{"compound": "NaCl-type SrSe", "method": "SevenNet-l3i5 (machine-learned potential)", "volume per atom [Å3/atom]": 31.3, "observed": "volume 30.23 Å³/atom (diffraction)"}
{"compound": "F7 In1 Li2 Mn1", "space_group": "Imma, no. 74", "method": "PBE+U", "formation enthalpy [eV per atom]": -2.91}
{"compound": "O6 Pb2 Ti1 Zr1", "space_group": "Imm2, no. 44", "method": "MACE-MPA-0 (machine-learned potential)", "formation enthalpy [eV per atom]": -2.52}
{"compound": "O5 Ti1 W1", "space_group": "I4mm, no. 107", "system": "12 GPa", "method": "PBE", "relative change in volume ΔV/V_0 [%]": -8.811}
{"compound": "HoFe4In6", "space_group": "I-42m", "method": "PBE", "lattice parameter a [Å]": 6.804, "lattice constant c [Å]": 9.787}
{"compound": "Al2Cd", "space_group": "I4/mmm", "method": "LDA", "remark": "doubtful", "DOS within ~0.2 eV of E_F [states/eV per atom]": 0.376}
{"compound": "WC-type MoP", "method": "LAK", "DOS within ~0.2 eV of E_F [states/eV per atom]": 0.363, "mean Fermi velocity ⟨v_F⟩ [10⁵ m/s]": 6.430}
{"compound": "Ge1 S4 Si1", "space_group": "I-4, no. 82", "system": "uniaxially strained by -1.5% along [001]", "method": "PBE", "remark": "without LO-TO splitting", "ω_max(Γ) [cm^-1]": 512}
{"compound": "Ag2 C1 O3", "space_group": "P21/m, no. 11", "system": "biaxially strained by +4.5% in the (100) plane, cell otherwise fixed", "method": "PBEsol", "E(ε) − E(0) [meV/atom]": 29.25, "average of the two in-plane principal stresses (tension taken as positive) [GPa]": 6.923}
{"compound": "rammelsbergite (NiAs2)", "space_group": "Pnnm", "system": "+2.4% biaxial strain in the (001) plane", "method": "rev-vdW-DF2", "volume per atom [Å3/atom]": 17.2, "observed": "unstrained NiAs2 (Pnnm): volume 16.29 Å³/atom (diffraction)"}
{"compound": "C3 Ge1 Pb4", "space_group": "P-43m, no. 215", "method": "PBE+D3(BJ)", "formation enthalpy [eV per atom]": 1.30}
{"compound": "Ti2PbSnO6", "space_group": "R-3", "method": "PBE", "Θ_D (elastic) [K]": 334.4}